Simulation summary

## Heusler ScPd2Sn
GGA-PBEsol results
resistivity at 300 K: 52 μΩ cm
experiment: resistivity 86.38 μΩ cm (polycrystal, 300 K, ac van der Pauw four-probe)

## Zr3C2As (P6_3/mmc), with the lattice vectors of Ti3C2As
GGA-PBEsol results
resistivity at 300 K: 20 μΩ cm

## BaCaIr2N2 (P-4m2)
r²SCAN results
resistivity at 300 K: 5 μΩ cm

## Zr4Cu (I4/mmm), with the lattice vectors of Zr4Ag
r²SCAN results
resistivity at 300 K: 102 μΩ cm

## ZrAuCu (P-6m2)
GGA-PBEsol results
resistivity at 300 K: 23 μΩ cm

## RhCu2Al4 (R-3m)
GGA-PBEsol results
resistivity at 300 K: 15 μΩ cm

## Ti6RhTe2 (P-62m)
r²SCAN results
resistivity at 300 K: 82 μΩ cm

## Ti2Nb2CN3 (Amm2)
r²SCAN results
resistivity at 300 K: 69 μΩ cm

## HfTiVSi6 (Cm)
GGA-PBEsol results
resistivity at 300 K: 31 μΩ cm

## CaNi2Al (R-3m), with the lattice vectors of CaNi2Ga
r²SCAN results
resistivity at 300 K: 12 μΩ cm

## ZrZn2Ga (P4/mmm)
r²SCAN results
resistivity at 300 K: 13 μΩ cm

## Y2AgGe (Amm2), with the lattice vectors of Y2AgSi
r²SCAN results
resistivity at 300 K: 43 μΩ cm

## Au4CuIn (C2/m), with the lattice vectors of Au4AgIn
GGA-PBEsol results
resistivity at 300 K: 12 μΩ cm

## Ta2ZrWC2 (P3m1), with the lattice vectors of Ta2NbWC2
GGA-PBEsol results
resistivity at 300 K: 49 μΩ cm

## HfNbN2 (P-3m1)
GGA-PBEsol results
resistivity at 300 K: 52 μΩ cm

## TaHf2Mo3Al2 (C2)
GGA-PBEsol results
remark: doubtful
resistivity at 300 K: 209 μΩ cm

## TiPdZn2 (F-43m)
GGA-PBEsol results
resistivity at 300 K: 50 μΩ cm

## TaTiN2 (Pmn21), on the lattice of TaWN2
GGA-PBEsol results
resistivity at 300 K: 79 μΩ cm

## NbVN (P4/nmm)
r²SCAN results
resistivity at 300 K: 19 μΩ cm

## NiAu3 (P4/mmm)
r²SCAN results
resistivity at 300 K: 3 μΩ cm

## Ta2HfW3 (Cmmm), on the lattice of Ta2NbW3
r²SCAN results
resistivity at 300 K: 14 μΩ cm

## Ni2AuIn (P4/mmm)
r²SCAN results
remark: doubtful
resistivity at 300 K: 12 μΩ cm

## MgHf4InN2 (P-6m2)
GGA-PBEsol results
resistivity at 300 K: 46 μΩ cm

## SrCu2P (I-4m2)
GGA-PBEsol results
resistivity at 300 K: 55 μΩ cm